Calculated properties

1. magnesium metavanadate (MgV$_{2}$O$_{6}$) in C2/m, monoclinic: HISS+SOC mean atomic volume 13.0 Å^3/atom; vs measured: volume = 11.28 Å³/atom (diffraction)
2. ordered Mg$_{0.5}$Cd$_{0.5}$I in P6$_{3}$/mmc, hexagonal: r2SCAN (remark: doubtful: two programs disagree under PBEsol) mean atomic volume 43.1 Å^3/atom
3. Ti-Ga-Pb compound Ti$_{4}$GaPb in P$\bar{6}$m2, hexagonal: HSE03 mean atomic volume 17.4 Å^3/atom
4. Sr2Cd2SiGe in P4mm: WC mean atomic volume 25.2 Å^3/atom
5. Ge4C in C2/m: GFN1-xTB (tight binding) mean atomic volume 19.3 Å^3/atom
6. Y$_{2}$Sc$_{2}$As$_{3}$S in Cmmm, orthorhombic: BEEF-vdW mean atomic volume 22.4 Å^3/atom
7. titanium lithium arsenide Ti$_{6}$LiAs$_{2}$ in P$\bar{6}$2m, hexagonal: PBEsol mean atomic volume 15.4 Å^3/atom
8. calcium zinc telluride Ca$_{2}$ZnTe$_{3}$ in P$\bar{3}$m1, trigonal: PET-MAD-S 1.6 (machine-learned potential) mean atomic volume 29.5 Å^3/atom
9. TiNbSi4 in F222: r²SCAN+SOC mean atomic volume 14.3 Å^3/atom
10. ordered KGa$_{0.5}$In$_{0.5}$O$_{2}$ in P2/m, monoclinic: LDA mean atomic volume 12.8 Å^3/atom
11. La-Ir-Rh compound La$_{2}$IrRh in Fm$\bar{3}$m, cubic: PBEsol mean atomic volume 22.1 Å^3/atom
12. barium silver antimonide Ba$_{2}$AgSb in Fm$\bar{3}$m, cubic: PET-MAD-S 1.6 (machine-learned potential) mean atomic volume 36.2 Å^3/atom
13. barium calcium zinc antimonide BaCaZnSb$_{2}$ in Cmc2$_{1}$, orthorhombic: r2SCAN mean atomic volume 31.7 Å^3/atom
14. rutile-type iridium oxide, -2% uniaxial strain along [100]: PBEsol mean atomic volume 10.5 Å^3/atom; vs measured: unstrained IrO2 (P42/mnm): volume = 10.68 Å³/atom (diffraction)
15. potassium magnesium antimonide KMg$_{4}$Sb$_{3}$ in P4/mmm, tetragonal, at 2 GPa: MACE-MPA-0 (machine-learned potential) mean atomic volume 28.8 Å^3/atom
16. KRb2VO4 in I-42m, at 2.5 GPa: MS0 mean atomic volume 19.6 Å^3/atom